{"formula": "diamond cubic silicon", "sg": "Fd-3m, no. 227", "xc": "DFT-LDA", "polycrystalline longitudinal sound velocity [km/s]": 8.781, "vt (polycrystal) [km/s]": 5.234, "Debye temperature from elastic wave velocities [K]": 640.2, "experiment": "longitudinal speed of sound 8.43 km/s (approximate, anisotropic), transverse speed of sound 5.33 km/s, Debye temperature 630 K"}
{"formula": "tetragonal Na3AsS4 (sodium thioarsenate)", "sg": "P-421c, no. 114", "case": "(001) face, 14.4 Å film", "xc": "HSE06@PBE", "calculated electronic band gap [eV]": 2.80}
{"formula": "triclinic Zn6Ga2AlBN8", "sg": "P1, no. 1", "xc": "DFT (PBEsol)", "directionally averaged hole effective mass (harmonic mean) [m0]": 1.053, "E_mix (ref. Zn3GaAlN4 and Zn3GaBN4, both Cc) [meV/atom]": -1.158}
{"formula": "orthorhombic Ni2GeSi", "sg": "Pmc21, no. 26", "case": "(010) face, 11.5 Å film", "xc": "r2SCAN+rVV10", "remark": "doubtful: it includes the strain energy of another functional's geometry", "γ_surf [J m⁻²]": 2.41}
{"formula": "CrSiTe3", "sg": "R-3", "case": "I substituting for Te, 1 in 18", "xc": "rev-vdW-DF2+U", "remark": "doubtful", "total spin moment per cell [μB]": 19}
{"formula": "monoclinic Cd2SSe", "sg": "Cm, no. 8", "case": "neutral S_i, 36-atom cell", "xc": "HSE06@PBE", "calculated largest spacing between adjacent energy levels near the Fermi level [eV]": 1.573, "calculated energy gap between occupied and unoccupied states [eV]": 1.573}
{"formula": "trigonal MnNiSeTe", "sg": "P3m1, no. 156", "xc": "PET-OMat-S (machine-learned potential)", "ΔHf [eV per atom]": -0.22}
{"formula": "rhombohedral Mg3ZnSi4N8", "sg": "R-3m, no. 166", "xc": "DFT (PBEsol)", "electron effective mass m* [m0]": 0.36}
{"formula": "orthorhombic Li2Ag2Sn2Sb3As", "sg": "Fmm2, no. 42", "xc": "DFT (PBE)", "atomic volume [Å³ per atom]": 27.2}
{"formula": "rhombohedral CuCrSe2 (copper chromium diselenide)", "sg": "R3m, no. 160", "case": "neutral V_Se (6-fold site), 28-atom cell", "xc": "DFT-LDA", "mean outward relaxation of the nearest neighbours around the defect [angstrom]": -0.303, "largest displacement of a host atom [angstrom]": 0.696}
{"formula": "rhombohedral GaS (gallium(II) sulfide)", "sg": "R-3m, no. 166", "xc": "PBE+D3(BJ)", "calculated electronic band gap [eV]": 1.43, "experiment": "GaS (3-layer polytype, R-3m): band gap 2.55 eV (film, room-temperature photoluminescence)"}
{"formula": "C1b NiMnSb", "case": "(110) face, 6.2 Å film", "xc": "DFT-LDA", "electronic DOS in a window of about ±0.2 eV centered on the Fermi energy [states/eV per atom]": 0.433, "max. atomic spin moment ms [μB]": 3.928}
{"formula": "monoclinic Ag2ZnSiO4", "sg": "Pc, no. 7", "case": "Ge_Si, 1 in 4", "xc": "r2SCAN meta-GGA", "energy of substitution [eV]": 3.63}
{"formula": "Mg2Ga3AlO8", "sg": "Cm", "case": "neutral O vacancy (site 6 of 6), 28-atom cell", "xc": "DFT (PBE)", "calculated largest spacing between adjacent energy levels near the Fermi level [eV]": 1.706, "calculated energy gap between occupied and unoccupied states [eV]": 1.706}
{"formula": "cubic Fe3InC", "sg": "Pm-3m, no. 221", "xc": "DFT (PBE)", "magnetic moment per atom [Bohr magnetons per atom]": 0.81}
{"formula": "monoclinic Ge4S2SeTe", "sg": "Cm, no. 8", "xc": "DFT (PBEsol)", "bulk elastic modulus [GPa]": 47}